Simulation summary

We ran PET-MAD-S 1.6+D3(BJ) (machine-learned potential) on I-AuBr (I41/amd) and found that its formation energy is -0.2 eV/atom. In experiments on AuBr (phase not stated), the formation enthalpy is -3.4 kcal/mol (298 K). We ran PBEsol on antiferrodistortive SrTiO₃ (remark: doubtful: it includes the strain energy of another functional's geometry) and found that its formation energy is -3.3 eV/atom. Experiment gives SrTiO3 (Pm-3m) a formation enthalpy of -1671 kJ/mol (298 K, Kubaschewski's thermochemical tables). When TiRuO3 (R3c) is calculated with PBEsol, the formation energy is -2.1 eV/atom. When a 2D form of tetragonal BiOCl (P4/nmm) (1 layer) is calculated with revTPSS (remark: doubtful: it includes the strain energy of another functional's geometry), the formation energy is -1.4 eV/atom.